WLaN3 [P21/m], on the lattice of YWN3 by DFT (r2SCAN) → low-frequency dielectric constant 22
Cu2Y2Zn2As3P [Cm], +2% biaxial strain in the (001) plane, other dimensions held by DFT (PBEsol) → total energy per atom referenced to zero strain 9.016 meV/atom, mean biaxial stress (tension positive) 3.751 GPa
CaGe2Te3 [Immm] by DFT-LDA → calculated band gap Eg 0.7 eV
ZnMg2PbSe4 [Pm] by B1WC → calculated lowest direct band-gap energy E_dir 2.386 eV
TiZnO3 [Cmc21], -1.5% uniaxial strain along [010] by DFT (PBEsol) → lowest zone-centre optic mode frequency (negative when imaginary) 58.10 cm⁻¹, orientationally averaged electronic relative permittivity εr,∞ 6.094, n∞ (orientational average) 2.469
Li9NTe3 [Pm-3m] by DFT-LDA (remark: doubtful: it includes the strain energy of another functional's geometry) → ΔEf -0.9 eV/atom
Ga2Ba3O6 [I4/mmm] by hybrid DFT (HSE06) → density ρ 6.359 g cm⁻³, mean NN distance 2.158 Å, lattice parameter a 3.954 Å, lattice constant c 21.63 Å, average first-shell bond length around the Ba site 2.789 Å
Sr3PbS4 [P4/mmm] by SevenNet-l3i5 (machine-learned potential) → lowest zone-centre optic mode frequency (negative when imaginary) 28.80 cm⁻¹
Cu3PSSe3 [Cm] by DFT-LDA → cell volume per atom 19 Å^3/atom
In3Al2AsSb4 [R3m], -1% biaxial strain in the (0001) plane by hybrid DFT (HSE06) → calculated band gap Eg 0.3 eV
K2H2TeS [Cm] by rev-vdW-DF2 (remark: doubtful: it includes the strain energy of another functional's geometry) → mixing enthalpy with respect to P1 KHTe and P1 KHS 8.632 meV/atom
Bi3SbP4S4 [P1] by LAK (remark: doubtful: it includes the strain energy of another functional's geometry) → ΔEf -0.1 eV/atom
ZnBe3S3Se [R3m] by PET-MAD-S 1.6+D3(BJ) (machine-learned potential) → VRH shear modulus G 52.47 GPa, Hill-averaged Young's modulus 130.9 GPa, elastic constant C11 159.1 GPa, elastic constant C12 47.11 GPa, elastic constant C13 43.29 GPa, elastic constant C33 194.1 GPa
Sb2AsS2 [C2/m] by r2SCAN+D3(BJ) → ΔEf -0.3 eV/atom
InLaAl2Si [I4mm] by DFT (PBEsol) → bulk modulus K 73 GPa
In2ScLuN4 [I4/mmm], at 8 GPa by hybrid DFT (HSE06) → calculated band gap Eg 1.5 eV
B2PAs [Pmc21], +2.4% biaxial strain in the (001) plane, other dimensions held by DFT (r2SCAN) (remark: without LO-TO splitting) → highest-frequency Γ mode without LO–TO splitting 748 cm⁻¹
BiLi2SbS4 [P2/m] by TASK → hole eff. mass (directional harmonic avg.) 1.114 m0
D022 TaNi3 [I4/mmm] by PET-OMat-S (machine-learned potential) → cell volume per atom 12 Å^3/atom; vs expt.: volume 12.26 Å³/atom (diffraction)
In3Al4P4As3 [R3m], at 3 GPa by hybrid DFT (HSE06) → calculated lowest direct band-gap energy E_dir 1.915 eV
Zn7CdS7Se [P3m1] by DFT (PBEsol) → θD from the mean sound velocity 318.4 K
Cu3GeN [Pm-3m] by DFT (r2SCAN) → density ρ 7.429 g cm⁻³, mean NN distance 2.143 Å, lattice parameter a 3.957 Å, average of the 2 shortest interatomic distances from the Cu site 1.979 Å
ordered In0.6Ga0.4As [R3m] by DFT (PBEsol) (remark: without LO-TO splitting) → highest-frequency Γ mode without LO–TO splitting 255 cm⁻¹; vs expt.: In0.6Ga0.4As (alloy, F-43m): highest zone-centre phonon 255 cm⁻¹ (far-infrared reflectivity)
NiCsH [Cmcm], on the lattice of FrNiH by DFT (r2SCAN) (remark: without LO-TO splitting) → highest-frequency Γ mode without LO–TO splitting 1477 cm⁻¹
GaPtMg2Sr [I4mm] by PET-OMAD-S (machine-learned potential) → cell volume per atom 22 Å^3/atom
Sr2LaYAg2Se6 [Cm] by DFT (r2SCAN) → cell volume per atom 27 Å^3/atom
AlMnGe [Pnma], on the lattice of MnAlSi by HSEsol → calculated lowest direct band-gap energy E_dir 2.119 eV
PbFeMn2 [F-43m] by rMGGAC (remark: not the ground state; doubtful) → magnetic moment 0.5 μ_B/atom
Ba3V2O8 [R-3m], -1.5% biaxial strain in the (0001) plane by DFT (r2SCAN) → total energy per atom referenced to zero strain 2.970 meV/atom, mean biaxial stress (tension positive) -2.042 GPa
PbLa2SrO6 [R-3], on the lattice of SrLa2SnO6 by DFT (PBEsol) (remark: without LO-TO splitting) → highest-frequency Γ mode without LO–TO splitting 594 cm⁻¹
Cu2Pd [C2/m], -1.2% uniaxial strain along [100] by MEAM (force field) → total energy per atom referenced to zero strain 0.650 meV/atom, applied uniaxial stress (σ > 0 for tension) -1.396 GPa
AsF4 [P1], at 6 GPa by evGW0@r2SCAN → calculated band gap Eg 8.4 eV